We ran r²SCAN+rVV10 on ordered TiTe₁.₅S₀.₅ in C2/m, no. 12 and found that its bulk elastic modulus is 28 GPa.
We ran r²SCAN on Sn3 Y5 Zn1 in P6₃/mcm, no. 193 and found that its bulk elastic modulus is 67 GPa.
When Cs1 Cu3 O4 in Cmmm, no. 65 is calculated with r²SCAN, the bulk elastic modulus is 52 GPa.
We ran r²SCAN+U+rVV10 on NiVTcO7 in P213 and found that its bulk elastic modulus is 14 GPa.
We ran r²SCAN+rVV10 on Bi2 F13 In3 O1 in P1̄, no. 2 and found that its bulk elastic modulus is 70 GPa.
When Ag2 In1 Y3 in P3̄m1, no. 164 is calculated with r²SCAN, the bulk elastic modulus is 68 GPa.
We ran r²SCAN on La2 O3 in C2/m, no. 12 and found that its bulk elastic modulus is 34 GPa. Experimentally, La2 O3 (P-3m1) has a bulk modulus of 102 GPa (powder, high-pressure X-ray diffraction).
When As2 Sn1 Sr1 in R3̄m, no. 166 is calculated with r²SCAN, the bulk elastic modulus is 57 GPa.
When Mo2 O35 V2 W8 in P1̄, no. 2 is calculated with r²SCAN+rVV10, the bulk elastic modulus is 150 GPa.
We ran r²SCAN on Ge1 Ir1 O4 in Pmma, no. 51 and found that its bulk elastic modulus is 276 GPa.
When SrBiO2I in Cmcm is calculated with r²SCAN, the bulk elastic modulus is 41 GPa.
When Ag1 Cu2 O4 in C2/m, no. 12 is calculated with r²SCAN, the bulk elastic modulus is 91 GPa.
When MgCdZn3Se5 in R3m is calculated with r²SCAN+rVV10, the bulk elastic modulus is 60 GPa.
When In2 Mg1 Te3 in R3m, no. 160 is calculated with r²SCAN+rVV10, the bulk elastic modulus is 34 GPa.
When Gd2Zr2O7 in Amm2 is calculated with r²SCAN, the bulk elastic modulus is 179 GPa. As measured, Gd2Zr2O7 (Fd-3m) has a bulk modulus of 156 GPa (powder).
We ran r²SCAN on Ba1 O2 Pd1 in Pnma, no. 62 and found that its bulk elastic modulus is 58 GPa.
When Ag1 F7 Hf1 in P2₁, no. 4 is calculated with r²SCAN+rVV10, the bulk elastic modulus is 40 GPa.
We ran r²SCAN on Ac2 S7 Si2 in P1̄, no. 2 and found that its bulk elastic modulus is 53 GPa.
When Ag11 O16 P3 Ru1 Sc1 in P1, no. 1 is calculated with r²SCAN, the bulk elastic modulus is 61 GPa.
When TaW8 in I4/mmm is calculated with r²SCAN, the bulk elastic modulus is 306 GPa.
When Ba2 In3 O2 Sc5 in I4/mmm, no. 139 is calculated with r²SCAN, the bulk elastic modulus is 43 GPa.
We ran r²SCAN on Ga2Ge2AsTe in P-3m1 and found that its bulk elastic modulus is 32 GPa.
When Cd1 Mn7 O24 Y8 in P1̄, no. 2 is calculated with r²SCAN+U, the bulk elastic modulus is 174 GPa.
We ran r²SCAN on Ba3In2O6 in I4/mmm and found that its bulk elastic modulus is 100 GPa.